DFT results

PBE predicts that Co2FeSi (Fm-3m) (remark: doubtful) has a density of states N(E) averaged over approximately E_F ± 0.2 eV of 0.790 states/eV per atom and a spin polarisation near the Fermi level of -53.26 %.

PBE gives ZrVMn (Imma, No. 74) (-0.75% strain applied along the [010] axis) a cell length a of 5.069 Å, a b lattice parameter of 5.140 Å, a unit-cell edge length c of 7.086 Å, a volumetric mass density of 7.092 g/cm^3, an average nearest-neighbour interatomic distance of 2.660 Å and a shortest Mn–neighbor distance in the first coordination shell of 2.529 Å.

revTPSS gives rutile NbO2 (P42/mnm) (at 6 GPa) a density of states N(E) averaged over approximately E_F ± 0.2 eV of 0.477 states/eV per atom.

PBEsol gives PbHgSTe (R3m) a V/N of 34 Å³/atom.

PET-OMat-S (machine-learned potential) gives IrMoO₅ (Amm2, No. 38) (biaxial ε_∥ = -0.8%, (001) plane) a V/N of 13 Å³/atom.

PBE gives Cu₇In₃ (C2, No. 5) (+2% strain applied along the [010] axis) a longest In bond length in the first coordination shell of 2.992 Å.

rev-vdW-DF2 gives TiMoTe4 (C2/m) (-1% uniaxial strain along [010]) a cell length a of 28.14 Å, a b lattice parameter of 3.558 Å, a unit-cell edge length c of 6.348 Å, a volumetric mass density of 7.013 g/cm^3, an average nearest-neighbour interatomic distance of 2.741 Å and a shortest Ti–neighbor distance in the first coordination shell of 2.752 Å.

LDA gives Hg4SSe2Te (Amm2) a V/N of 29 Å³/atom.

GFN1-xTB (tight binding) gives Ga₈P₃NAs₄ (R3m, No. 160) (biaxial ε_∥ = -0.75%, (0001) plane) a strain energy of 1.056 meV atom⁻¹ and an average in-plane stress (tensile positive) of -1.048 GPa.

r2SCAN+D3(BJ) predicts that BiSbSeTe₂ (Cm, No. 8) (biaxial ε_∥ = +1.5%, (001) plane) has a longest Te bond length in the first coordination shell of 3.211 Å and an ε_zz (z normal to the (001) plane) of -1.051 %.

PBEsol gives Y2Lu5GaN8 (P4/mmm) (remark: without LO-TO splitting) a top zone-centre optical mode of 565 cm⁻¹.

PBE predicts that Mg6ZnS7 (R-3m) (remark: doubtful: it includes the strain energy of another functional's geometry) has a ΔH_f of -1.3 eV/atom.

PET-OMat-S (machine-learned potential) gives YVO₃ (Pm3̄m, No. 221) a VRH shear modulus G of 58.52 GPa, a VRH-averaged elastic modulus E of 157.6 GPa, a c11 of 270.0 GPa, a c12 of 122.0 GPa and a c44 of 49.97 GPa.

PBE predicts that an ultrathin sheet of GeBiSbTe₄ has a calculated E_g of 0.8 eV.

HSE06@PBE gives NaSbN₂ (R3̄m, No. 166) a calculated E_g of 2.7 eV.

PET-OMat-S (machine-learned potential) predicts that MnNiP (P-62m) (+0.8% biaxial strain in the (0001) plane) has a strain energy of 1.027 meV atom⁻¹ and an average in-plane stress (tensile positive) of 1.849 GPa.

HSE06@PBE predicts that ordered LiTa₀.₅Nb₀.₅O₃ (R3̄, No. 148) (+0.75% strain applied along the [0001] axis) has a calculated E_g (direct) of 4.851 eV.

PBE gives MnPtNi₆ (P4/mmm, No. 123) a magnetic moment per atom of 0.9 μB/atom.

HSE06@PBE predicts that Sr₆GaAs₅ (P6₃/mcm, No. 193) has a calculated E_g of 1.2 eV.

PBE predicts that FeCoNi₂B₄ (Pmm2, No. 25) (ordered Pmm2 structure with 20% unlike-atom pairs) has a density of states N(E) averaged over approximately E_F ± 0.4 eV of 0.473 states/eV per atom, a spin polarisation near the Fermi level of -5.49 %, a largest single-site spin moment (m_max) of 1.227 Bohr magnetons and a configurational energy relative to the ordered Pmm2 structure containing 60% unlike pairs of 3.988 meV atom⁻¹.

rSCAN gives FeIr₃Ni₂Si₃ (P3m1, No. 156) a magnetic moment per atom of 0.4 μB/atom.

r2SCAN predicts that ordered ZnIn₀.₅Al₁.₅O₄ (R3̄m, No. 166) has a V/N of 10 Å³/atom.

LDA gives ordered W₀.₅Mo₀.₅O₃ (Imma, No. 74) (+1.2% strain applied along the [001] axis) a strain energy of 0.876 meV atom⁻¹ and a uniaxial stress (tension positive) of 2.117 GPa.

PBE predicts that PdAu (R3̄m, No. 166) (biaxial ε_∥ = +1.6%, (0001) plane) (remark: without LO-TO splitting) has a top zone-centre optical mode of 188 cm⁻¹.

PBEsol gives HfZrGe2O8 (P-4m2) (on the lattice of HfZrTi2O8) (remark: without LO-TO splitting) a top zone-centre optical mode of 693 cm⁻¹.

PBEsol gives β-cobalt metal a density of states N(E) averaged over approximately E_F ± 0.2 eV of 1.133 states/eV per atom, an average v_F of 3.776 10⁵ m/s, a spin polarisation near the Fermi level of -73.11 %, a VRH shear modulus G of 120.8 GPa, a VRH-averaged elastic modulus E of 312.1 GPa and a c11 of 346.0 GPa. Experimentally, Co (Fm-3m) has a Young's modulus of 199.7 GPa (β (fcc), 298 K) and a C11 of 225 GPa (298 K). Experimentally, Co (P63/mmc) has a shear modulus of 75 GPa.

PBEsol gives Ga₂AlPAs₂ (I4̄m2, No. 119) (-0.75% strain applied along the [100] axis) a unit-cell edge length c of 16.84 Å, a volumetric mass density of 4.412 g/cm^3, an average nearest-neighbour interatomic distance of 2.407 Å, a shortest P–neighbor distance in the first coordination shell of 2.374 Å, a longest P bond length in the first coordination shell of 2.380 Å and a mean transverse strain ε_trans of 0.181 %.

LDA predicts that WMoO₅ (I4mm, No. 107) has a density of states N(E) averaged over approximately E_F ± 0.2 eV of 0.410 states/eV per atom.

vdW-DF2 gives ordered MnRhSb₀.₅As₁.₅ (Pm, No. 6) a density of states N(E) averaged over approximately E_F ± 0.4 eV of 0.626 states/eV per atom and a largest single-site spin moment (m_max) of 1.871 Bohr magnetons.

PBE+U predicts that Fe₆GeO₈ (Cc, No. 9) has a V/N of 17 Å³/atom.

LDA gives Ta₂O₅ (tantalum(V) oxide) (C2/m, No. 12) (biaxial ε_∥ = -0.5%, (001) plane) (remark: doubtful) a hole effective mass (harmonic mean over directions) of 1.262 m_0.

PBEsol gives ZrSe₂ (zirconium(IV) selenide) (P4₂/nmc, No. 137) a V/N of 23 Å³/atom.